{"compound": "Au2CdSiS3Se", "space_group": "#8", "method": "DFT-HSE06", "onset of strong absorption (10 per μm) [eV]": 3.213, "reflectance at 589 nm [%]": 21.58, "refractive index at 589 nm": 2.735, "extinction coefficient at 589 nm": 0.024, "refractive index at 193 nm": 2.143, "extinction coefficient at 193 nm": 1.535}
{"compound": "Cd2SeTe", "space_group": "P3m1", "system": "+1% biaxial strain in the (11-20) plane", "method": "bond-order (force field)", "volume [Å³/atom]": 31.0}
{"compound": "Ag4In", "space_group": "#166", "method": "DFT-r2SCAN", "volume [Å³/atom]": 18.6}
{"compound": "Ti2TaIr", "space_group": "#40", "method": "DFT-PBEsol", "formation energy [eV/atom]": -0.57}
{"compound": "La2Al", "space_group": "Pnma", "method": "PET-OMat-S (machine-learned potential)", "formation energy [eV/atom]": -0.27}
{"compound": "TiMoMn4", "space_group": "F-43m", "method": "LAK", "remark": "doubtful: the average over energy may be far from the value at the Fermi level itself, and can even change the other way", "density of states within about 0.2 eV of the Fermi level [states/eV per atom]": 1.355}
{"compound": "Ga2In5As2Sb5", "space_group": "#160", "method": "PET-OMat-S (machine-learned potential)", "lowest optical phonon at the zone centre (negative if imaginary) [cm⁻¹]": 20.49}
{"compound": "Ca2TaZrO6", "space_group": "R3", "method": "DFT-HSE06", "remark": "doubtful: it includes the strain energy of another functional's geometry", "formation energy [eV/atom]": -3.11}
{"compound": "elpasolite Cs2LiLaI6", "method": "DFT-PBEsol", "remark": "doubtful", "hole mass (harmonic mean over directions) [m_e]": 0.930}
{"compound": "MoPt3", "space_group": "#221", "system": "biaxially strained by -1.5% in the (001) plane", "method": "DFT-HSE06", "remark": "doubtful", "energy relative to the unstrained cell [meV/atom]": 7.176, "mean in-plane stress, positive in tension [GPa]": -5.409}
{"compound": "CrMo2C2", "space_group": "#166", "method": "DFT-PBEsol", "magnetic moment [μB/atom]": 0.22}
{"compound": "bismuth oxyselenide", "space_group": "#139", "system": "shear strain of +2.25% between the [001] and [100] directions", "method": "DFT-PBEsol", "electron effective mass [m_e]": 0.16, "measured": "unstrained Bi2O2Se (tetragonal anti-ThCr2Si2 type, I4/mmm): electron mass = 0.17 m_e (single crystal, in the basal plane, Shubnikov-de Haas)"}
{"compound": "HfTaC2", "space_group": "R-3m", "system": "-3% biaxial strain in the (10-10) plane", "method": "DFT-r2SCAN", "remark": "doubtful", "energy relative to the unstrained cell [meV/atom]": 46.07}
{"compound": "lanthana", "space_group": "#62", "system": "biaxially strained by -1% in the (100) plane", "method": "r2SCAN+D3(BJ)", "theoretical band gap [eV]": 2.83, "measured": "unstrained La2O3 (P-3m1): band gap = 5.4 eV (single crystal, optical absorption edge)"}
{"compound": "NbNi6Ge6", "space_group": "P6/mmm", "method": "DFT-PBEsol", "density [g/cm³]": 8.778, "mean distance to the nearest neighbour [Å]": 2.440, "lattice constant a [Å]": 4.992, "lattice constant c [Å]": 7.720, "mean distance from the Nb site to its 20 nearest neighbours [Å]": 3.017}
{"compound": "Au2Ag6Sb", "space_group": "#71", "method": "DFT-PBEsol", "remark": "doubtful", "density of states within about 0.2 eV of the Fermi level [states/eV per atom]": 0.248}
{"compound": "Rh6IrPt", "space_group": "P4/mmm", "method": "HSEsol", "theoretical band gap [eV]": 0.00}
{"compound": "Li3Cu3P2S8", "space_group": "P1", "method": "PET-OMat-S (machine-learned potential)", "remark": "without LO-TO splitting", "highest zone-center phonon [cm-1]": 516}
{"compound": "Ca2Rh3Zn", "space_group": "#166", "system": "+1% [0001] uniaxial strain", "method": "DFT-PBEsol", "density of states within about 0.2 eV of the Fermi level [states/eV per atom]": 0.931, "energy relative to the unstrained cell [meV/atom]": 0.902, "uniaxial stress, positive in tension [GPa]": 1.607}
{"compound": "hexagonal SrNiO3", "space_group": "P63/mmc", "system": "at 3 GPa", "method": "GW (G₀W₀@HSE06)", "remark": "doubtful: the differences between the cells may be largely numerical noise or rounding", "onset of strong absorption (10 per μm) [eV]": 4.403}
{"compound": "CdTiVO4", "space_group": "#8", "system": "same cell size and shape as MnTiVO4", "method": "DFT-PBEsol", "density of states within about 0.2 eV of the Fermi level [states/eV per atom]": 0.402, "spin polarisation near the Fermi level [%]": 59.39, "largest spin moment on one atom [μB]": 1.817}
{"compound": "CoIrAg14", "space_group": "#65", "method": "PET-OMat-S (machine-learned potential)", "remark": "without LO-TO splitting", "highest zone-center phonon [cm-1]": 179}
{"compound": "NaTiSe2", "space_group": "#15", "method": "PET-OMat-S (machine-learned potential)", "shear modulus (Hill average) [GPa]": 11.10, "Young's modulus (Hill average) [GPa]": 26.60, "Poisson's ratio (Hill average)": 0.198, "longitudinal speed of sound in a polycrystal [km/s]": 2.828, "transverse speed of sound in a polycrystal [km/s]": 1.735, "elastic Debye temperature [K]": 193.1}
{"compound": "C4H5IN2O", "space_group": "#2", "system": "biaxially strained by -4.5% in the (010) plane", "method": "HSE06+BSE", "binding energy of the lowest direct exciton [eV]": 1.628, "energy of the lowest bright exciton [eV]": 3.941, "refractive index at 589 nm with excitons": 1.913}
{"compound": "Sc5Ir6Al", "space_group": "#71", "method": "vdW-DF-cx", "density of states within about 0.4 eV of the Fermi level [states/eV per atom]": 0.276}
{"compound": "CsAgZnSe2", "space_group": "#67", "system": "same cell size and shape as CsAuZnSe2", "method": "DFT-PBEsol", "electron effective mass [m_e]": 0.24}
{"compound": "CrTi2SiC4", "space_group": "P3m1", "method": "MS1", "largest spin moment on one atom [μB]": 2.044}
{"compound": "Ru3OsTe4Se4", "space_group": "C2/m", "method": "DFT-HSE06", "theoretical band gap [eV]": 0.56}
{"compound": "Mo2In2C", "space_group": "P63/mmc", "system": "+2% biaxial strain in the (0001) plane", "method": "BEEF-vdW", "density of states within about 0.2 eV of the Fermi level [states/eV per atom]": 0.623, "energy relative to the unstrained cell [meV/atom]": 10.51, "mean in-plane stress, positive in tension [GPa]": 4.492}
{"compound": "monoclinic CaGe2O5", "system": "biaxially strained by +2.4% in the (100) plane", "method": "PBEsol+D3", "theoretical smallest direct gap [eV]": 2.126}
{"compound": "Ni2Fe2Co2Pd", "space_group": "#8", "system": "ordered R3m structure with 25% unlike-atom pairs", "method": "DFT-PBEsol", "magnetic moment [μB/atom]": 1.41}
{"compound": "Ti3GaC", "space_group": "#221", "method": "vdW-DF", "remark": "without LO-TO splitting", "highest zone-center phonon [cm-1]": 659}